Simulation summary

MoTe2 [P21/m] by DFT (LDA) (remark: doubtful: it includes the strain energy of another functional's geometry) => formation energy -0.3 eV/atom [experimental value: formation enthalpy -84 kJ/mol (powder, 298.15 K, quoted from O'Hare and Hope)]
orthorhombic Ta2O5 [Cmmm] by DFT-PBEsol (remark: doubtful: it includes the strain energy of another functional's geometry) => formation energy -2.8 eV/atom [experimental value: Ta2O5 (β): formation enthalpy -489 kcal/mol (powder, 298.15 K, combustion bomb calorimetry)]